According to MACE-MPA-0+D3(BJ) (machine-learned potential), ZrHfLaCsO6 in #8 (superlattice period 1 + 1) has a V/N of 14.6 Å³/atom.
At the PBEsol level, Al2AsP in #156 (superlattice period 4 + 4) shows a V/N of 21.7 Å³/atom.
At the SevenNet-l3i5 (machine-learned potential) level, cubic TiSrO3 shows a V/N of 12.3 Å³/atom. Measurements on it find a volume of 11.85 Å³/atom (diffraction).
According to PBEsol, BaSrO4 in C2/m (2 + 2 superlattice) has a V/N of 19.1 Å³/atom.
At the PET-OMat-S (machine-learned potential) level, Zr4CN3 in #12 shows a V/N of 12.4 Å³/atom.
According to r2SCAN, Cu2RbCsS4 in #12 (superlattice period 2 + 2) has a V/N of 33.8 Å³/atom.
At the PET-OMat-S (machine-learned potential) level, antifluorite Rb2Se shows a V/N of 44.7 Å³/atom. As measured, it has a volume of 42.97 Å³/atom (diffraction).
According to PBEsol, Ti2Hf2CN in #3 (superlattice period 2 + 2) has a V/N of 14.2 Å³/atom.
At the BLYP level, ReVHf in #74 shows a V/N of 17.3 Å³/atom.
At the r2SCAN level, SnPbCSi in Pm (4 + 4 superlattice) shows a V/N of 22.7 Å³/atom.
At the LDA level, WMoSe2S2 in P-6m2 (2 + 2 superlattice) shows a V/N of 18.2 Å³/atom.
According to r2SCAN, Au3Sc in #194 has a V/N of 18.1 Å³/atom.
According to SevenNet-0 (machine-learned potential), GaInAg2Se4 in #82 (superlattice period 1 + 1) has a V/N of 27.4 Å³/atom.
According to LDA, WSeS in #187 (superlattice period 2 + 2) has a V/N of 18.2 Å³/atom.
At the PBE level, 4H-ZnSe shows a V/N of 23.6 Å³/atom. Measurements on ZnSe (F-43m) find a volume of 22.55 Å³/atom (diffraction).
According to PBEsol, ZrHfSrBaO6 in #99 (superlattice period 1 + 1) has a V/N of 14.3 Å³/atom.